DFT results

MgGeS3 (C2/c) by SCAN => electron band mass 0.37 m0
K2SrTa2O7 (I4/mmm), -1% uniaxial strain along [110] by hybrid DFT (HSE06) => electron band mass 0.44 m0
monoclinic LaBiO4 (No. 15) by DFT (r2SCAN) => electron band mass 0.42 m0
triclinic C6H12N4O8Ge (No. 2) by DFT-PBEsol (remark: doubtful) => electron band mass 7.78 m0
TiGeO4 (I-4), +1.5% biaxial strain in the (001) plane by BEEF-vdW (remark: doubtful) => electron band mass 3.64 m0
rhombohedral Mg3Sc2O6 (No. 160) by LMBJ => electron band mass 0.91 m0
orthorhombic CaPbSn2O6 (No. 25) by DFT-PBEsol => electron band mass 0.26 m0
Y2ScAlO6 (C2/m) by WC => electron band mass 0.92 m0
tetragonal Cs2AuH5 (No. 107) by DFT (r2SCAN) => electron band mass 0.78 m0
Rb2TeBr2Cl2I2 (C2/m), -1.5% uniaxial strain along [010] by GLLB-SC (remark: doubtful) => electron band mass 0.69 m0
rhombohedral LiScPb2O6 (No. 146) by vdW-DF => electron band mass 0.45 m0
trigonal Lu2GeBr2 (No. 164) by r²SCAN+D3(BJ) (remark: doubtful: the gap is so narrow that the bands may be inverted) => electron band mass 0.28 m0
tetragonal Li2BaSnO4 (No. 121) by hybrid DFT (HSE06) => electron band mass 0.46 m0
monoclinic Bi3SbV4O16 (No. 3) by DFT (r2SCAN) => electron band mass 1.54 m0
monoclinic C2H6Hg (No. 14), [001], [010] shear strain component = +1.12% by r²SCAN+D3(BJ) => electron band mass 0.79 m0
orthorhombic KCO2H (No. 63), ε_biax = +1% in the (100) plane by DFT (r2SCAN) => electron band mass 1.89 m0
wurtzite InP (P63mc), +1.5% shear strain between [0001] and [1-100] by vdW-DF-cx => electron band mass 0.04 m0 [expt.: InP (P63mc): electron mass = 0.078 m_e (nanostructure, along c, magneto-photoluminescence up to 29 T)]
tetragonal VSn2O6 (No. 136) by LAK (remark: not the ground state) => electron band mass 2.57 m0
orthorhombic Ag3ClI2 (No. 44) by DFT (r2SCAN) => electron band mass 0.23 m0
UH2O4 (Cmce) by TASK (remark: doubtful) => electron band mass 4.51 m0
GaAlN2 (Cm), -1.6% biaxial strain in the (001) plane by DFT-PBEsol => electron band mass 0.25 m0
InS (Pnnm), +1.5% uniaxial strain along [001] by DFT (r2SCAN) => electron band mass 0.37 m0 [expt.: unstrained InS (orthorhombic, Pnnm): electron mass = 0.4 m_e]
rhombohedral SrPdBr6 (No. 148) by MS0 => electron band mass 1.89 m0
triclinic RbCrSnSe4 (No. 1), ordering with P1 symmetry, 67% of pairs unlike by DFT (r2SCAN) (remark: doubtful) => electron band mass 0.49 m0
AgMnZnAsTe4 (I-4) by DFT (r2SCAN) (remark: doubtful) => electron band mass 0.48 m0
orthorhombic Ge2SSe (No. 31) by MS2 (remark: doubtful) => electron band mass 0.57 m0
stannite MgCu2SnS4 by DFT-PBEsol => electron band mass 0.09 m0
monoclinic C7Br5N (No. 7) by DFT (LDA) (remark: doubtful) => electron band mass 4.26 m0
hexagonal gallium monophosphide, at 2 gigapascals by SCAN+rVV10 (remark: doubtful) => electron band mass 0.32 m0 [expt.: GaP (F-43m): electron mass = 0.25 m_e (n-type, cyclotron mass, B along [100], pulsed-field cyclotron resonance)]
orthorhombic carbon bisulfide (No. 64) by r²SCAN+rVV10 (remark: doubtful) => electron band mass 1.42 m0
triclinic PN2Cl5 (No. 1) by HSE06+D3 (remark: doubtful) => electron band mass 2.64 m0
monoclinic As4Te3S3 (No. 8), ε_biax = +1.2% in the (001) plane by rev-vdW-DF2 => electron band mass 0.22 m0